Calculated properties

Calculations on hexagonal LaTiSi3 [P63/mmc] with PET-OMAD-S (machine-learned potential) yield a formation energy of -0.7 eV per atom.

Calculations on tetragonal ScPt2In [P4/mmm] with WC+SOC (remark: doubtful) yield an average Fermi velocity of 5.251 10⁵ m/s.

Calculations on kotulskite (palladium monotelluride) [P63/mmc] with r²SCAN+D3(BJ)-ATM yield a volume of 21 Å³/atom. Measurements on it find a volume of 21.17 Å³/atom (diffraction).

With GGA-PBEsol, we obtain for triclinic LaNiO4 [P-1] (+2% uniaxial strain along [001]) a density of states within about 0.2 eV of the Fermi energy of 0.529 states/eV per atom, a spin polarization ratio near the Fermi energy of -77.41 %, a largest local spin magnetic moment μ_spin of 0.517 μ_B, a strain energy of 1.301 meV per atom and a longitudinal stress in uniaxial tension (+) or compression (−) of 1.722 GPa.

With SevenNet-l3i5 (machine-learned potential), we obtain for orthorhombic SrS2 (strontium disulfide) [Immm] a formation energy of -1.4 eV per atom.

Calculations on tetragonal ScLa2Ga3 [P4/mmm] with r2SCAN meta-GGA yield a density of states within about 0.2 eV of the Fermi energy of 0.543 states/eV per atom, a Hill shear modulus of 32.79 GPa, a Young's modulus E in the Hill approximation of 83.84 GPa, a single-crystal elastic constant C11 of 83.29 GPa, a single-crystal elastic constant C12 of 53.95 GPa and a single-crystal elastic constant C13 of 47.71 GPa.

With HSE06 hybrid DFT, we obtain for rhombohedral CaHfO3 (calcium hafnate) [R3c] a frequency of the lowest Γ-point optical mode (negative values denote imaginary frequencies) of 160.0 cm⁻¹.

With r2SCAN meta-GGA, we obtain for zinc-blende magnesium telluride (+0.8% uniaxial strain along [001]) a mass density of 3.736 g/cc, a nearest-neighbor distance averaged over all atoms of 2.799 angstrom, a shortest Te–neighbor distance in the first coordination shell of 2.799 angstrom, a maximum first-shell Te–neighbour separation r_max of 2.799 angstrom and an average lateral strain of -0.344 %. As measured, unstrained MgTe (wurtzite, P63mc) has a density of 3.85 g/cm³.